Computed values

compound, symmetry, lab value, theory, computed electronic band gap [eV]
Sn3(PO4)F3, R3, "band gap 4.31 eV (powder, 295 K, diffuse reflectance)", HSE06, 4.8